DFT results

BaZnOS (Cmcm); DFT-PBEsol; volume per atom 18.9 Å3/atom [lab value: volume = 19.47 Å³/atom (240 K, diffraction)]
CsK2Au3Br6 (C2/m); DFT (r2SCAN) (remark: doubtful: two programs disagree under PBEsol); c 8.219 Å
Ba2AlTaO6 (Fm-3m); DFT (r2SCAN) (remark: without LO-TO splitting); highest optical phonon frequency at Γ 782 cm^-1
CaTaNO2 (I4/mcm); mBEEF; directionally averaged hole effective mass (harmonic mean) 0.373 m₀
AgAlTeSe (I212121); DFT-PBEsol; directionally averaged hole effective mass (harmonic mean) 0.304 m₀; Hill shear modulus 17.23 GPa; VRH Young's modulus 46.70 GPa; maximum zone-centre vibrational frequency of the computational cell 338.3 cm^-1; ΔE_mix vs. I-42d AgAlTe2 and I-42d AgAlSe2 15.16 meV per atom; Poisson's ratio (Voigt–Reuss–Hill average) 0.355
Al4HfZrN4 (P2/m); BEEF-vdW; calculated band-gap energy 0.00 eV
Y4AsN3 (Pm-3m); vdW-DF2 (remark: doubtful: the cell and its end members may not have kept one structure); ΔE_mix vs. Fm-3m YN and Fm-3m YAs 400.1 meV per atom
Cs4KH5 (R-3m); hybrid DFT (HSE06); calculated minimum direct band gap 3.329 eV
Sc2SbAsO6 (R3m), -1.6% biaxial strain in the (10-10) plane; DSH; calculated band-gap energy 6.15 eV
Cs2AcLaTeS3 (Pm); SCAN+rVV10 (remark: doubtful); electron band mass 0.54 m₀
CsLiGeF6 (P312), under biaxial strain of +3% in the (0001) plane, other dimensions fixed; HISS (remark: without LO-TO splitting); highest optical phonon frequency at Γ 630 cm^-1
LaYRhCu (Amm2); r2SCAN+rVV10; DOS near EF (about ±0.2 eV) 0.623 states/eV per atom; mean magnitude of the group velocity on the Fermi surface 4.193 10⁵ m/s